Calculated properties

## rock-salt CsF, under 1 GPa
DFT-r2SCAN results
effective mass of electrons: 0.58 mₑ

## hexagonal ScHO2 in P6_3/mmc
r2SCAN+D3(BJ) results
volume: 10 Å³ per atom

## trigonal Ti2HfCN2 in P3m1, (11-20) plane strained biaxially by -4.5%, remaining dimensions unchanged
DFT-PBEsol results
nearest-neighbor distance averaged over all atoms: 2.055 angstrom
d_min(C–first shell): 2.053 angstrom
largest C–ligand distance in the first coordination shell: 2.173 angstrom

## rhombohedral Li2TaOsO6 in R3, +2.4% equibiaxial strain in (0001)
DFT-PBE results
a-axis lattice constant: 5.294 angstrom
lattice parameter c: 13.46 angstrom
ρ: 7.332 g cm⁻³
nearest-neighbor distance averaged over all atoms: 1.997 angstrom
d_min(Li–first shell): 2.076 angstrom
largest Li–ligand distance in the first coordination shell: 2.087 angstrom

## monoclinic NaLiTiCoO4 in Cm
DFT-PBE results
d_min(Na–first shell): 2.299 angstrom
largest Na–ligand distance in the first coordination shell: 2.401 angstrom

## 4H-SiC, +1.5% equibiaxial strain in (0001)
PBE+D3 results
reciprocal of the direction-averaged inverse hole effective mass: 0.532 mₑ
measured: unstrained SiC (4H, P63mc): hole mass 1 m_e (300 K)

## cubic La2Zr2O7 in Fd-3m, uniaxial [110] strain of -1%
PET-MAD-S 1.6 (machine-learned potential) results
strain energy: 1.020 meV/atom
stress along the uniaxial loading direction (positive for tension): -2.303 GPa

## monoclinic SnGe3Si2N8 in Pm
DFT-PBEsol results
d_min(Si–first shell): 1.738 angstrom
largest Si–ligand distance in the first coordination shell: 1.805 angstrom

## L11 CuPt
DFT-PBEsol results
formation enthalpy: -0.2 eV atom⁻¹

## trigonal HgZnS2 in P3m1
DFT-r2SCAN results
volume: 23 Å³ per atom

## SnPtS2Se2, nanosheet
GLLB-SC results
reciprocal of the direction-averaged inverse hole effective mass: 0.445 mₑ

## monoclinic MgCdZn4O6 in P2/m, +0.8% equibiaxial strain in (001)
MACE-MPA-0 (machine-learned potential) results
volume: 11 Å³ per atom

## monoclinic PbSi2N4 in Cc
HSE06@PBE results
calculated minimum direct band gap: 2.158 eV

## 1T-NbTe2 in P-3m1, -1.5% equibiaxial strain in (0001)
vdW-DF-C09 results
lowest Γ-point phonon frequency excluding acoustic modes (imaginary reported as negative): 114.5 cm^-1

## monoclinic Sn2Ge3Te5 in Cm, (001) plane strained biaxially by +2.4%, remaining dimensions unchanged
r2SCANh results
calculated energy gap: 0.9 eV

## trigonal Ag4Ga4SSe7 in P3m1, under 2 GPa
rev-vdW-DF2 results
volume: 24 Å³ per atom

## orthorhombic Ir2Pt3PdSi3 in Amm2
MACE-MPA-0 (machine-learned potential) results
remark: without LO-TO splitting
maximum zone-center phonon frequency (no LO-TO splitting): 420 cm^-1

## orthorhombic Sn2GeSi in Pmm2, +0.75% equibiaxial strain in (001)
GFN1-xTB (tight binding) results
strain energy: 0.696 meV/atom
mean in-plane stress (negative in compression): 0.547 GPa

## tetragonal Sr2ZrTiO6 in P4/mmm
DFT-PBE results
formation enthalpy: -3.2 eV atom⁻¹

## Mn4O3S3 in R32, +3% biaxial strain in the (0001) plane, other dimensions held
DFT-r2SCAN results
magnetization M: 0.0 μ_B/atom

## tetragonal CdAlGaS4 in I-4, (110) plane strained biaxially by -3%, remaining dimensions unchanged
DFT-PBEsol results
effective mass of electrons: 0.25 mₑ

## tetragonal CaPbTi2S6 in P4/mmm
PW91 results
remark: doubtful: it includes the strain energy of another functional's geometry
formation enthalpy: -1.2 eV atom⁻¹

## monoclinic TiGeSiO6 in P2
DFT-PBEsol results
volume: 17 Å³ per atom

## tetragonal Mo2CuAl5 in P4/mmm
PET-MAD-S 1.6 (machine-learned potential) results
volume: 14 Å³ per atom

## monoclinic Ni4Mg3Si3 in Pm, at the lattice parameters of Ni4Cd3Si3
DFT (LDA) results
near-Fermi-level density of states (DOS, window half-width ≈ 0.2 eV): 0.272 states/eV per atom

## monoclinic TaNbAs2O10 in Pm, at the lattice parameters of TaNbV2O10
DFT-PBE results
nearest-neighbor distance averaged over all atoms: 1.806 angstrom
mean As-site bond distance (CN = 5): 1.867 angstrom

## tetragonal Sr2HfMnO6 in P4/mmm, uniaxial [100] strain of +3%
DFT-PBE results
remark: not the ground state
magnetization M: 0.3 μ_B/atom

## h-ScN in P63/mmc
DFT (LDA) results
calculated energy gap: 0.3 eV
measured: ScN (Fm-3m): band gap 0.9 eV

## trigonal AlYO3 in P3m1
SevenNet-0 (machine-learned potential) results
volume: 13 Å³ per atom
measured: AlYO3 (P63/mmc): volume 12.34 Å³/atom (diffraction)

## O3-LiMoO2
DFT-r2SCAN results
a-axis lattice constant: 2.773 angstrom
lattice parameter c: 16.06 angstrom
ρ: 6.282 g cm⁻³
nearest-neighbor distance averaged over all atoms: 2.070 angstrom
measured: a = 2.866, c = 15.474 Å (neutron powder diffraction)

## rhombohedral LaSbFe2O6 in R3
PET-OMat-S (machine-learned potential) results
c44: 37.29 GPa
Voigt-Reuss-Hill Poisson ratio ν_VRH: 0.299
longitudinal sound velocity v_l (polycrystalline): 5.136 km s⁻¹
v_t (polycrystal): 2.748 km s⁻¹
θ_D from the mean sound velocity: 391.1 K

## rhombohedral Bi2Te2Se in R3m, uniaxial [1-100] strain of -0.8%
PBE+D3(BJ) results
⟨ε_⊥⟩: 0.268 %